{"compound": "PbTe3Tl4", "space_group": "#140", "system": "geometry optimized at the r²SCAN+rVV10 level", "experiment": "band gap 0.19 eV (tetragonal, single crystal, ellipsometry / UV-vis diffuse reflectance)", "method": "HLE17", "computed band gap [eV]": 0.7}
{"compound": "α-CuGaO2", "experiment": "highest zone-centre phonon 729 cm⁻¹ (rhombohedral delafossite, Raman spectroscopy)", "method": "HSEsol", "remark": "without LO-TO splitting", "top optical phonon [cm-1]": 750}
{"compound": "Br3Mo", "space_group": "#59", "experiment": "Br3Mo (phase not stated): formation enthalpy -284 kJ/mol (298 K)", "method": "r2SCAN", "energy of formation [eV/atom]": -0.8}
{"compound": "zinc-blende BeTe", "method": "HSE06", "elastic constant C33 [GPa]": 104, "elastic constant C44 [GPa]": 53.2, "elastic constant C66 [GPa]": 53.2}
{"compound": "chalcopyrite ZnSnAs2", "space_group": "I-42d", "experiment": "a = 5.852, c = 11.705 Å (tetragonal)", "method": "r2SCAN", "lattice constant a [Å]": 5.866, "lattice constant c [Å]": 11.767}
{"compound": "Sc5Pb3", "space_group": "P63/mcm", "experiment": "a = 8.467, c = 6.158 Å (diffraction)", "method": "PBEsol", "lattice constant a [Å]": 8.446, "lattice constant c [Å]": 6.103}
{"compound": "α-quartz GeO2", "space_group": "#152", "experiment": "formation enthalpy -132.6 kcal/mol (hexagonal)", "method": "r2SCAN0", "energy of formation [eV/atom]": -1.8}
{"compound": "BiGdPd", "space_group": "#216", "method": "r2SCANh", "spin moment of Gd [μB]": 7.09}
{"compound": "tetragonal AgGaS2", "experiment": "refractive index 2.4 (chalcopyrite), size of the birefringence 0.054 (ne < no)", "method": "HSE06", "remark": "of the electrons alone, at long wavelengths", "refractive index": 2.39, "birefringence": 0.0480}
{"compound": "pyrite-type NiS2", "experiment": "formation enthalpy -131.4 kJ/mol (298 K)", "method": "MS2", "energy of formation [eV/atom]": -0.4}
{"compound": "As2Fe2Sr", "space_group": "#139", "experiment": "volume 19.04 Å³/atom (diffraction)", "method": "PBE+D3", "volume [Å³/atom]": 18}
{"compound": "ilmenite-type BiNaO3", "system": "r²SCAN-relaxed geometry", "experiment": "band gap 2.6 eV", "method": "QSGW with the vertex", "computed band gap [eV]": 3.6}